LDA run on V₂PBr (No. 38), at 10 gigapascals finished: D(E) averaged from about 0.4 eV below to about 0.4 eV above E_F = 1.050 states/eV per atom, maximum local spin moment = 0.000 μB
r2SCAN run on Ta₃CN₂ (No. 12) finished: D(E) averaged from about 0.4 eV below to about 0.4 eV above E_F = 0.341 states/eV per atom
PBEsol run on Al₄HfZrC₅ (No. 160), -2% equibiaxial strain in (0001) finished: D(E) averaged from about 0.4 eV below to about 0.4 eV above E_F = 0.168 states/eV per atom, E_strain = 14.88 meV atom⁻¹, average in-plane stress (tensile positive) = -10.40 GPa
PBEsol run on NbSn2 (Fddd), +1.2% uniaxial strain along [001] finished: D(E) averaged from about 0.4 eV below to about 0.4 eV above E_F = 0.531 states/eV per atom, E_strain = 1.596 meV atom⁻¹, σ (uniaxial, tension positive) = 1.909 GPa
PBE run on MnZnO2 (P3m1), spins ferromagnetic finished: D(E) averaged from about 0.4 eV below to about 0.4 eV above E_F = 0.102 states/eV per atom, spin polarization P close to the Fermi level = 73.47 %, maximum local spin moment = 4.002 μB
PBE run on HfMn₆Sn₆ (No. 191), antiferromagnetic order between adjacent (10-11) planes finished: D(E) averaged from about 0.4 eV below to about 0.4 eV above E_F = 0.925 states/eV per atom, maximum local spin moment = 2.955 μB, energy difference ΔE with respect to the ferromagnetically initialised state = 154.3 meV per Mn atom [measured: HfMn6Sn6 (P6/mmm): ordered moment = 2.18 μB (powder, for Mn, 2 K, neutron diffraction)]
PBEsol run on Ti₄Si₃Ge (No. 47), +1% equibiaxial strain in (010) finished: D(E) averaged from about 0.4 eV below to about 0.4 eV above E_F = 0.595 states/eV per atom, average in-plane stress (tensile positive) = 2.151 GPa
rSCAN run on LuCu4Al8 (I4/mmm) finished: D(E) averaged from about 0.4 eV below to about 0.4 eV above E_F = 0.238 states/eV per atom
rSCAN run on TaGe (No. 65) finished: D(E) averaged from about 0.4 eV below to about 0.4 eV above E_F = 0.781 states/eV per atom
PBEsol run on Sc₃P₂ (No. 83), -1.5% equibiaxial strain in (001) finished: D(E) averaged from about 0.4 eV below to about 0.4 eV above E_F = 0.833 states/eV per atom
r2SCAN run on Si₈C₇Ge (No. 6), +2.25% [001] uniaxial strain finished: D(E) averaged from about 0.4 eV below to about 0.4 eV above E_F = 0.078 states/eV per atom
rSCAN run on TiWAl₁₀ (No. 149) (remark: doubtful) finished: D(E) averaged from about 0.4 eV below to about 0.4 eV above E_F = 0.360 states/eV per atom, spin polarization P close to the Fermi level = -26.39 %
GFN1-xTB (tight binding) run on tungsten triselenide (No. 191) finished: D(E) averaged from about 0.4 eV below to about 0.4 eV above E_F = 0.519 states/eV per atom
LDA run on Fe₂AsBr (No. 187), ferromagnetic order finished: D(E) averaged from about 0.4 eV below to about 0.4 eV above E_F = 1.051 states/eV per atom, spin polarization P close to the Fermi level = -53.17 %, maximum local spin moment = 1.738 μB
PBEsol run on Ti₂VCN₂ (No. 12), Immm configuration finished: D(E) averaged from about 0.4 eV below to about 0.4 eV above E_F = 0.450 states/eV per atom
r2SCAN run on HfZrN2 (C2/m), R-3m order finished: D(E) averaged from about 0.4 eV below to about 0.4 eV above E_F = 0.295 states/eV per atom, total energy with respect to the C2-ordered phase = -6.300 meV atom⁻¹